| formula | symmetry | case | functional | remark | result | experiment |
|---|---|---|---|---|---|---|
| Ti2AgN2 | P4mm | at 10 GPa | GGA-PBEsol | - | density of electronic states g(E) within roughly 0.2 eV on either side of the Fermi level 0.459 states/eV per atom | - |
| CdZnGa4O8 | F-43m, no. 216 | - | SCAN | - | volume per atom 10.9 A^3/atom | - |
| ZrTaNb2N4 | Pmm2 | -1.2% biaxial strain in the (001) plane | GGA-PBEsol | - | density of electronic states g(E) within roughly 0.2 eV on either side of the Fermi level 0.313 states/eV per atom; strain energy per atom 6.508 meV atom⁻¹; avg. in-plane stress (+ = tension) -8.210 GPa | - |
| Co3PdMn2 | P3m1 | - | GGA-PBEsol | - | magnetization M 0.94 Bohr magnetons per atom | - |
| AlBN2 | P-4m2, no. 115 | strained +1.2% in shear between [100] and [001] | GGA-PBEsol | - | mean NN distance 1.688 angstrom; shortest Al–X distance (X in the first shell) 1.838 angstrom; longest Al bond length in the first coordination shell 1.847 angstrom | - |
| monoclinic KO3Cl | P21/m, no. 11 | - | GGA-PBEsol | - | calculated band gap 5.43 eV | band gap 8.0 eV (reflection and photoemission yield spectra) |
| YAlTaNbO8 | P2, no. 3 | +2% strain applied along the [010] axis | WC | - | calculated lowest direct bandgap 3.492 eV | - |
| rutile GeO2 | P42/mnm, no. 136 | - | GGA-PBEsol | - | calculated band gap 1.56 eV | band gap 4.68 eV (rutile, 10 K, optical absorption) |
| Be4I5Br3 | P1, no. 1 | pressure: 1.5 GPa | r2SCAN+rVV10 | - | electron band mass 0.47 m0 | - |
| Ge3Sb2S3Te3 | Cm, no. 8 | - | r²SCAN | - | cell parameter a 13.03 angstrom; b 5.889 angstrom; c 8.901 angstrom; crystallographic density Dx 4.990 g/cm³; mean NN distance 2.557 angstrom; angle β between the conventional lattice vectors a and c 113.6 ° | - |
| HfGe2SiO8 | Pm, no. 6 | biaxial ε∥ = +0.8%, (001) plane | GGA-PBEsol | - | cell parameter a 4.501 angstrom; b 2.942 angstrom; c 8.919 angstrom; crystallographic density Dx 6.747 g/cm³; mean NN distance 1.875 angstrom; shortest Hf–X distance (X in the first shell) 2.014 angstrom | - |
| PbSi3Ge4 | Amm2, no. 38 | - | GGA-PBE | - | cell parameter a 4.063 angstrom; b 8.236 angstrom; c 11.67 angstrom; crystallographic density Dx 4.949 g/cm³; mean NN distance 2.462 angstrom; shortest Si–X distance (X in the first shell) 2.395 angstrom | - |
| TaNi3 | Pmmn | +1% uniaxial strain along [001] | SevenNet-0 (machine-learned potential) | - | volume per atom 12.4 A^3/atom | unstrained TaNi3 (Pmmn): volume 12.34 Å³/atom (diffraction) |
| Cs2ZnBr4 | Pnma, no. 62 | - | GGA-PBEsol | - | calculated lowest direct bandgap 3.953 eV | - |
| CaTlGaN2 | Cm, no. 8 | - | GGA-PBEsol | - | electron band mass 0.12 m0 | - |
| α-ZrNBr | - | biaxial ε∥ = -1.6%, (001) plane | MACE-MPA-0+D3(BJ) (machine-learned potential) | - | strain energy per atom 5.840 meV atom⁻¹; avg. in-plane stress (+ = tension) -2.814 GPa | - |
| CuIn | P-6m2, no. 187 | with the lattice vectors of AgIn | r²SCAN | - | density of electronic states g(E) within roughly 0.2 eV on either side of the Fermi level 0.328 states/eV per atom; average vF 10.55 10⁵ m/s | - |
| ScNbSe6 | - | free-standing 2D crystal | r²SCAN | doubtful | density of electronic states g(E) within roughly 0.2 eV on either side of the Fermi level 0.225 states/eV per atom | - |
| HgMnF5 | P21/c | - | r²SCAN | - | highest spin moment of any atom 3.750 μB | - |
| Na2InBC2 | P-6m2, no. 187 | - | PET-MAD-S 1.6 (machine-learned potential) | - | lowest zone-centre optic mode frequency (negative when imaginary) -179.1 cm-1 | - |
| TeO2 | P43212 | -0.8% biaxial strain in the (001) plane | GGA-PBE | - | calculated lowest direct bandgap 2.903 eV | unstrained TeO2 (alpha-TeO2 (paratellurite), P41212): smallest direct gap 3.79 eV (powder, diffuse reflectance spectroscopy) |
| Pb2ZrTiO6 | Pmm2, no. 25 | biaxial ε∥ = +0.8%, (001) plane | SevenNet-l3i5+D3(BJ) (machine-learned potential) | - | volume per atom 14.0 A^3/atom | - |
| ZrSiO4 | P63mc, no. 186 | biaxial ε∥ = +1%, (0001) plane | GGA-PBEsol | - | strain energy per atom 1.749 meV atom⁻¹; avg. in-plane stress (+ = tension) 1.218 GPa | - |
| Ge2SnN4 | R3m, no. 160 | - | PET-OMAD-S (machine-learned potential) | - | volume per atom 11.1 A^3/atom | - |
| Zr2NbN3 | Fmmm, no. 69 | - | GGA-PBEsol | - | density of electronic states g(E) within roughly 0.4 eV on either side of the Fermi level 0.405 states/eV per atom | - |
| Li2TaNbO6 | R-3, no. 148 | -3% strain applied along the [11-20] axis | GGA-PBEsol | - | cell parameter a 5.143 angstrom; c 13.86 angstrom; crystallographic density Dx 6.128 g/cm³; mean NN distance 1.955 angstrom; shortest Nb–X distance (X in the first shell) 1.964 angstrom; longest Nb bond length in the first coordination shell 1.984 angstrom | - |
| Sn4Ge4Se7Te | Pm | +2% uniaxial strain along [100] | rVV10 | - | calculated lowest direct bandgap 0.785 eV | - |
| CsSc3Au2Te6 | C2/m | +1.5% uniaxial strain along [010], other dimensions held | LDA | - | strain energy per atom 1.150 meV atom⁻¹; uniaxial normal stress (compression negative) 0.907 GPa | - |
| Zn2GeSiN4 | Pc | - | GGA-PBEsol | - | hole eff. mass (directional harmonic avg.) 0.702 m0 | - |
| alpha-GeTe | R3m, no. 160 | biaxial ε∥ = -0.8%, (0001) plane | MACE-MPA-0 (machine-learned potential) | - | lowest zone-centre optic mode frequency (negative when imaginary) 115.0 cm-1 | - |
| orthorhombic MgGeN2 | Pna21, no. 33 | biaxial ε∥ = -2.25%, (001) plane | GGA-PBEsol | - | hole eff. mass (directional harmonic avg.) 0.625 m0 | - |
| Ga3InB2N6 | P3m1, no. 156 | - | vdW-DF-C09 | doubtful: it includes the strain energy of another functional's geometry | formation enthalpy -0.03 eV atom⁻¹ | - |